DFT results

| Compound | Space group | System | Theory | Remark | Result | measured |
|---|---|---|---|---|---|---|
| HfZr2TiO8 | C222 | under biaxial strain of +3% in the (010) plane, other dimensions fixed | GGA-PBEsol | - | average electronic part of the relative permittivity 4.926; static refractive index n(0) averaged over directions 2.220 | - |
| CrFe6Ge6 | P6/mmm | - | r²SCAN | - | formation energy from the elements 0.0 eV atom⁻¹ | - |
| Ru7Co | R-3m | - | r²SCAN | - | near-Fermi-level density of states (DOS, window half-width ≈ 0.2 eV) 1.182 states/eV per atom; spin polarisation in the vicinity of the Fermi level 14.33 %; largest on-site spin moment 2.155 μB | - |
| Mg4SSe3 | Pmn2_1 | - | r²SCAN | - | length of lattice vector a 8.333 Å; cell length b 7.216 Å; cell length c 6.714 Å; mass density 3.012 g/cm^3; average nearest-neighbor distance 2.496 Å | - |
| CuSiP2 | I-42d | uniaxial strain ε = -3.6% along [100] | DFT-LDA | - | near-Fermi-level density of states (DOS, window half-width ≈ 0.2 eV) 0.504 states/eV per atom | - |
| Ir7Ga3 | C2/m | - | GAM | doubtful: it includes the strain energy of another functional's geometry | formation energy from the elements -0.2 eV atom⁻¹ | - |
| RhPdO2 delafossite | - | - | r²SCAN | - | mean atomic volume 12 Å^3/atom | - |
| BaHfSn2O6 | P4mm | - | HSE | doubtful | hole effective mass (harmonic mean over directions) 1.038 m0 | - |
| β-TiPt | - | - | r²SCAN | doubtful: two programs disagree under PBEsol | spectral reflectance at 589 nm 35.42 %; 589 nm refractive index 1.578; 193 nm refractive index 1.762; Im(ñ) at 193 nm 1.946 | - |
| KBiSTe | R3m | - | GGA-PBEsol | - | static relative permittivity 32 | - |
| Zr2RuNiBi2 | I-42d | - | LC-ωPBE | - | calculated minimum direct band gap 4.747 eV; polycrystalline shear modulus in the Voigt-Reuss-Hill approximation 82.36 GPa; E_Hill 210.5 GPa; elastic constant C11 279.9 GPa; elastic constant C12 96.16 GPa; elastic constant C13 97.54 GPa | - |
| NaBa2O6Br | Fm-3m | - | MACE-MPA-0 (machine-learned potential) | - | wavenumber of the lowest-lying optical phonon at the Brillouin zone centre (negative if imaginary) 112.8 cm⁻¹ | - |
| MgHgGe2P4 | I-4 | - | HSEsol | - | calculated minimum direct band gap 1.732 eV | - |
| CaCo2As2 | I4/mmm | - | AM05 | - | near-Fermi-level density of states (DOS, window half-width ≈ 0.2 eV) 0.621 states/eV per atom; spin polarisation in the vicinity of the Fermi level 6.63 %; largest on-site spin moment 0.612 μB | ordered moment = 0.37 μB (for Co, 10 K, saturation magnetisation) |
| La4Cd4SiGe3 | C2 | - | HSE12 | - | calculated bandgap energy 0.0 eV | - |
| NiFe | P42/mmc | started as P42/mmc | r²SCAN | - | magnetic moment 1.8 μB per atom | Fe0.5Ni0.5 (alloy, Fm-3m): saturation moment per atom = 1.69 μB (experimental value quoted from Swartzendruber et al.) |